DFT results

Task: estimate the r2SCAN result for tetragonal bismuthyl chloride (space group P4/nmm).
Answer: net spin moment 0.0 Bohr magnetons per atom

Task: estimate the r2SCAN result for Cs3HTe (space group Pm-3m).
Answer: pressure coefficient of the mean refractive index 37.49 10⁻³ per GPa, largest stress-optical coefficient 10.42 per TPa, maximum acousto-optic figure of merit M_2 for longitudinal waves 21.85 10⁻¹⁵ s³/kg and maximum Brillouin figure of merit n⁷p²/(ρv) 241.2 10⁻⁹ m² s/kg

Task: estimate the r²SCAN, at 300 K with vibrations result for magnesium methanide (space group Fm-3m).
Answer: equilibrium volume at room temperature (r2SCAN + phonons) 13.53 A^3/atom

Q: What does HSE06 give for Hg3O2(NO3)2 (space group R-3m)?
A: The calculated E_g^dir is 2.86 eV and the calculated band-gap energy (incl. SOC) is 2.65 eV.

Q: What does r2SCAN give for NaNbSTe (space group R3m) (temperature: 300)?
A: The τ_4ph⁻¹/τ_tot⁻¹ for heat-carrying modes (r2SCAN-BTE, T = 300 K) is 6 % and the thermal-conductivity-weighted median phonon mean free path at room temperature from r2SCAN BTE calculations is 33.5 nm.

Task: estimate the r2SCAN result for NaRh2As2 (space group I4/mmm).
Answer: crystal density 6.54 g/cm³, energy relative to competing phases -34 meV per atom, atomization energy per atom 4.16 eV/atom and density of states at the Fermi level 0.30 per eV per atom

Q: What does the static χ⁽²⁾, static, by perturbation theory give for dirubidium tungstate (space group C2/m)?
A: The static SHG coefficient d for parallel polarizations in the optimal direction is 0.00 pm/V and the zero-frequency second-order non-linear optical coefficient d of the powder is 0.00 pm/V.

Q: What does PBEsol with the coupling to phonons give for Sr2Pd2Ag (space group Immm)?
A: The Sommerfeld coefficient is 4.42 mJ/(mol K²).

In the lab, CuS2Sc (P3m1) shows a volume of 18.40 Å³/atom (diffraction).
Q: What does r²SCAN+rVV10 give for CuS2Sc (space group Pnma)?
A: The cell volume per atom is 18 A^3/atom.

Measurements on Bi2O2Se (I4/mmm) find an electronic permittivity of 13.3 (single crystal, in the basal plane, infrared reflectivity fit).
Q: What does r2SCAN give for Bi2O2Se (space group I4/mmm)?
A: The high-frequency dielectric constant is 10.95.

Task: estimate the PBEsol result for ThAlGe (space group P63/mmc).
Answer: crystal density 8.41 g/cm³ and density of states at the Fermi level 0.81 per eV per atom

Q: What does r²SCAN+rVV10 give for indium(II) selenide (space group Pnnm)?
A: The cell volume per atom is 26 A^3/atom.

Q: What does r2SCAN give for Na3TmHg2Pb2 (space group P4/mmm)?
A: The crystal density is 8.35 g/cm³ and the density of states at the Fermi level is 0.415 per eV per atom.

Task: estimate the r2SCAN result for Ca4Pd6Ge7 (space group Im-3m).
Answer: formation energy from the elements -0.7 eV/atom

Q: What does r2SCAN give for AcPt2Sb2Sr (space group P-3m1)?
A: The formation energy from the elements is -1.2 eV/atom.

Task: estimate the r2SCAN result for Cl2NbSe2Ta (space group Pmn21).
Answer: m_e* 0.79 m_e